DFT results

trigonal TaNbCN (No. 156) (under uniaxial strain of +0.5% in the [11̄00] direction) was studied in PBE, where its cell volume per atom equals 11.3 Å3/atom.
Within PBE, cubic potassium niobate (No. 221) (biaxial ε∥ = +1%, (001) plane) is found to have a cell volume per atom of 13.3 Å3/atom. Measurements on unstrained KNbO3 (P4mm) find a volume of 12.98 Å³/atom (diffraction).
Within r2SCAN, orthorhombic CdZnSn₄O₁₀ (No. 38) is found to have a calculated density of 6.172 g/cm3, a mean nearest-neighbor separation of 2.030 angstrom, an a of 10.54 angstrom, a b lattice parameter of 3.938 angstrom, a cell parameter along the c axis of 10.53 angstrom and an avg. NN distance at the Cd site (6 neighbors) of 2.298 angstrom.
hexagonal niobium nitride (No. 186) was studied in r2SCAN, where its a equals 3.175 angstrom, its cell parameter along the c axis equals 6.011 angstrom, its calculated density equals 6.766 g/cm3 and its mean nearest-neighbor separation equals 1.972 angstrom. When NbN (fcc, Fm-3m) is measured, the density is 8.4 g/cm³ (298 K).
Within PBEsol, tetragonal Ta₃W₂C₅ (No. 139) is found to have a D(E) averaged from about 0.2 eV below to about 0.2 eV above EF of 0.346 states/eV per atom.
Within PBE, orthorhombic InGaPAs (No. 25) is found to have an enthalpy of formation of -0.28 eV/atom.
hexagonal titanium carbide (No. 187) was studied in LDA, where its cell volume per atom equals 10.3 Å3/atom. In the lab, TiC (Fm-3m) shows a volume of 10.13 Å³/atom (diffraction).
Within LDA, monoclinic InGa₂P₃ (No. 8) (under uniaxial strain of +1.5% in the [100] direction) is found to have an electron effective mass of 0.10 m_e.
monoclinic YGa₂Al₃N₆ (No. 8) was studied in PBE, where its theoretical min. direct gap equals 2.386 eV.
orthorhombic Hf₂ZrV (No. 44) (biaxial ε∥ = +1%, (001) plane) was studied in PBE, where its D(E) averaged from about 0.2 eV below to about 0.2 eV above EF equals 1.433 states/eV per atom, its average vF equals 2.369 10⁵ m/s, its near-EF spin polarization equals -32.00 %, its largest local magnetic moment (spin contribution) equals 1.645 μ_B, its ΔE vs. the undeformed cell equals 0.935 meV atom⁻¹ and its average in-plane stress (tensile positive) equals 0.429 GPa.
CdHgS2 (P3m1) (-0.75% biaxial strain in the (0001) plane) was studied in LDA, where its ΔE vs. the undeformed cell equals 0.837 meV atom⁻¹ and its average in-plane stress (tensile positive) equals -0.722 GPa.
orthorhombic Cs₂Pb₂ClBr₅ (No. 42) ((010) plane strained biaxially by -2.4%, remaining dimensions unchanged) was studied in LDA, where its reciprocal of the direction-averaged inverse hole effective mass equals 0.206 m_e, its ΔE vs. the undeformed cell equals 7.959 meV atom⁻¹ and its average in-plane stress (tensile positive) equals -1.583 GPa.
Within LDA, NbSiC2 (Pm) is found to have an avg. NN distance at the Nb site (4 neighbors) of 2.068 angstrom.
Within PBE+U, triclinic CsRb₂MnF₆ (No. 2) is found to have a largest local magnetic moment (spin contribution) of 3.830 μ_B.
Ag2CoAlF7 (Imma) was studied in PBE+U, where its cell volume per atom equals 13.3 Å3/atom.
hexagonal SbVSe₄ (No. 194) was studied in optB86b-vdW, where its magnetic moment per atom equals 0.17 μB/atom.